First-principles data

r2SCAN predicts that La6CO5 (C2/m) has a density of electronic states g(E) within roughly 0.4 eV on either side of the Fermi level of 0.374 states/eV per atom. optPBE-vdW predicts that substitutional Ag on the Ni site in titanium nickel silicide Ti3Ni2Si4 (C2/m) (1-in-8 replacement) (remark: doubtful: it includes the strain energy of another functional's geometry) has a ΔE_sub of 2.33 eV. optB88-vdW gives the tin germanide SnGe5 (P21/m) a density of electronic states g(E) within roughly 0.4 eV on either side of the Fermi level of 0.077 states/eV per atom. PET-OMat-S (machine-learned potential) gives the scandium gallium aluminum nitride ScGaAl8N10 (C2/m) an isotropic aggregate V_S of 6.304 km/s and a Debye temperature derived from elastic moduli of 1002 K. r2SCAN predicts that a (001)-oriented surface of intermetallic MgAg3ZnGa (P21/m) (film 8.9 angstroms in thickness) has a density of electronic states g(E) within roughly 0.2 eV on either side of the Fermi level of 0.298 states/eV per atom. HSE06 predicts that substitutional Ba on the Sr site in intermetallic SrYIr4 (F-43m) (1-in-4 replacement) has a density of electronic states g(E) within roughly 0.4 eV on either side of the Fermi level of 0.575 states/eV per atom. optB88-vdW gives a neutral C interstitial in calcium tantalum germanide CaTaGe (P4/nmm) (24-atom supercell, referenced to the pure elements) (remark: doubtful: it includes the strain energy of another functional's geometry) an E_f of -0.68 eV. r2SCAN predicts that a neutral Bi monovacancy (site 1 of 2) in intermetallic RbKSn2Bi2 (P3m1) (24-atom supercell, referenced to the pure elements) (remark: doubtful) has an E_f of 2.00 eV. BLYP+D3 predicts that a (100)-oriented surface of Al5P4Sb (I-4) (film 8.8 angstroms in thickness) has an EA of 3.94 eV. PBEsol gives a neutral Ru monovacancy (next to 8 Al) in intermetallic TiRu3Al2 (P4/mmm) (24-atom supercell, referenced to the pure elements) an E_f of 1.55 eV. HSE06 predicts that a thin film exposing the (110) face of intermetallic Sc3Pd2Zn (approximately 9 Å thick, with Cu on the outermost Pd sites) has a WF of 3.61 eV. sX-LDA gives BaPbF6 (barium hexafluoroplumbate) (R-3) a calculated E_g (direct) of 5.571 eV. HSE06 gives a neutral C interstitial in Hf4SiN3 (P63/mmc) (48-atom cell) a density of electronic states g(E) within roughly 0.4 eV on either side of the Fermi level of 0.256 states/eV per atom. HSE03 predicts that a (100)-oriented surface of Cs2IrFCl5 (I4mm) (film 10.7 angstroms in thickness) has a net spin moment of 0.11 μB per atom. r2SCAN+D3(BJ) gives a neutral Li interstitial in copper titanium oxide Cu2Ti3O8 (C2/m) (26-atom supercell, referenced to the pure elements) (remark: not the ground state; doubtful: it includes the strain energy of another functional's geometry) an E_f of -3.10 eV. r2SCAN gives Al substituting for Ga in Rh7Ga (Fm-3m) (1 in 4) a density of electronic states g(E) within roughly 0.4 eV on either side of the Fermi level of 0.973 states/eV per atom. TM predicts that intermetallic WCo2Ni (I4/mmm) has a density of electronic states g(E) within roughly 0.2 eV on either side of the Fermi level of 1.118 states/eV per atom and a ⟨v_F⟩ of 2.270 10⁵ m/s. r2SCAN predicts that a (110)-oriented surface of intermetallic RuPdGa2 (P4/mmm) (film 8.6 angstroms in thickness) has a density of electronic states g(E) within roughly 0.2 eV on either side of the Fermi level of 0.417 states/eV per atom. LDA predicts that a (010)-oriented surface of rubidium potassium selenide RbKSe5 (Cm) (film 16.8 angstroms in thickness) has a calculated E_g (direct) of 0.835 eV. TPSS gives a thin film exposing the (10-10) face of GaF3 (gallium trifluoride) (thickness ≈ 7 Å) a calculated electronic band gap of 4.43 eV. PBEsol predicts that a neutral O monovacancy (site 4 of 4) in hafnium titanium vanadium oxide HfTiV2O8 (Imm2) (36-atom host supercell) has a density of electronic states g(E) within roughly 0.4 eV on either side of the Fermi level of 0.338 states/eV per atom, a spin polarisation in the vicinity of the Fermi level of 90.35 %, a total spin moment per cell of 8 μ_B and a maximum spin magnetic moment on a single atom of 1.123 μ_B. r2SCAN+D3(BJ)-ATM predicts that intermetallic SrCaRu4Ga10 (C2/m) has a mean atomic volume of 17.9 Å³ per atom. PET-OMAD-S (machine-learned potential) predicts that intermetallic Nb3Au (P4/mmm) has a mean atomic volume of 17.4 Å³ per atom. Measurements on Nb3Au (Pm-3n) find a volume of 17.56 Å³/atom (diffraction). PBEsol predicts that intermetallic Hf5ZrMnZn5 (Imm2) has a mean atomic volume of 17.0 Å³ per atom. LDA predicts that a (100)-oriented surface of titanium niobium silicide TiNbSi4 (C2/m) (film 6.8 angstroms in thickness) has a calculated electronic band gap of 0.00 eV. HSE06 gives a (110)-oriented surface of intermetallic Mg2HfZn3 (P4/mmm) (film 8.9 angstroms in thickness) a density of electronic states g(E) within roughly 0.2 eV on either side of the Fermi level of 0.392 states/eV per atom. HSE06 gives a (010)-oriented surface of InGa2BAs4 (Cm) (film 5.9 angstroms in thickness) a surface energy of 0.57 J/m2. rVV10 predicts that PbSn3S4 (Pm) has a calculated largest gap near E_F of 0.751 eV and a calculated E_gap (HOMO-LUMO) of 0.751 eV. HSE06 gives a (110)-oriented surface of intermetallic Ta3Mo (Fm-3m) (film 4.6 angstroms in thickness) a WF of 4.59 eV. MS-PBEl predicts that W substituting for Mo (site 1 of 2) in Ta4NbMo2C7 (Cm) (1 in 6) (remark: doubtful: it includes the strain energy of another functional's geometry) has a ΔE_sub of 0.23 eV. PBEsol gives substitutional Zn on the Cd site (next to 4 Te) in PbCd2STe2 (P3m1) (1-in-8 replacement) a ΔE_sub of 0.08 eV. r2SCAN predicts that intermetallic NbV5MoMn (Amm2) has a mean interatomic distance between vanadium and its 14 nearest neighbouring atoms of 2.790 Å.